Calculated properties

Calculations on AlGa2N3 in Cc, #9 (-1.5% [100] uniaxial strain, lateral dimensions fixed) with TASK yield a hole mass (harmonic mean over directions) of 0.563 m_e.
Calculations on B2 HfRu with PBEsol yield a density of states within about 0.2 eV of the Fermi level of 0.234 states/eV per atom, a mean Fermi velocity of 7.144 10⁵ m/s, a shear modulus (Hill average) of 104.7 GPa, a Young's modulus (Hill average) of 270.1 GPa, an elastic constant C11 of 400.3 GPa and an elastic constant C12 of 121.9 GPa.
Calculations on IrNi2Cu in I4/mmm with PBE yield a density of states within about 0.4 eV of the Fermi level of 1.335 states/eV per atom, a spin polarisation near the Fermi level of -9.21 %, a largest spin moment on one atom of 0.436 μB and an energy relative to the Pmmm order of -6.631 meV/atom.
With PBEsol, we obtain for KZnLuH6 in P3m1 a lattice constant a of 4.989 Å, a density of 5.323 g/cm³ and a mean distance to the nearest neighbour of 1.896 Å.
Calculations on a 2D slab of In3Al2GaSe6 (at the lattice parameters of In3Al2GaS6) with PBEsol yield a mean distance to the nearest neighbour of 2.504 Å, a height between the outermost atoms of 5.288 Å and a mean distance from the Se site to its 3 nearest neighbours of 2.511 Å.
With PW91, we obtain for alpha-PbO2-type SnO2 in Pbcn, #60 (pressure: 6 GPa) a calculated band gap of 1.47 eV. Experimentally, SnO2 (Pbcn) has a band gap of 3.74 eV (film, optical transmission).
With PBE, we obtain for Li3PSeS3 in Ama2, #40 a volume of 20.7 Å³/atom.
With PBEsol, we obtain for Ni3Zn in Pm-3m, #221 (remark: doubtful) a mean Fermi velocity of 2.418 10⁵ m/s.
With AM05, we obtain for Sr2CaTi3O9 in P4/mmm, #123 (remark: doubtful) a hole mass (harmonic mean over directions) of 1.123 m_e.
Calculations on Ti2NiSi3 in C222, #21 with PET-OMat-S (machine-learned potential) yield a volume of 13.8 Å³/atom.
Calculations on CdZn5S5Se in P3m1, #156 with MACE-MPA-0 (machine-learned potential) yield a bulk modulus of 63 GPa.
With PBE, we obtain for ZnMn2Si2 in Pmma, #51 a largest spin moment on one atom of 1.580 μB.
With revTPSS, we obtain for W2TiIrO8 in Cmm2, #35 a calculated band gap of 0.00 eV.
Calculations on TiV2NbO8 in Pmmm, #47 with PBEsol yield a lattice constant a of 2.927 Å, a lattice constant b of 6.512 Å, a lattice constant c of 6.566 Å, a density of 4.918 g/cm³, a mean distance to the nearest neighbour of 1.953 Å and a shortest distance from V to its first shell of neighbours of 1.949 Å.
With PBE, we obtain for CoPdSi2 in P21 (+1% biaxial strain in the (001) plane, other dimensions held) a mean distance to the nearest neighbour of 2.407 Å, a shortest distance from Pd to its first shell of neighbours of 2.451 Å and a longest distance from Pd to its first shell of neighbours of 2.901 Å.
Calculations on Ca2BiTaO6 in I4/m, #87 with PBEsol yield a hole mass (harmonic mean over directions) of 0.478 m_e.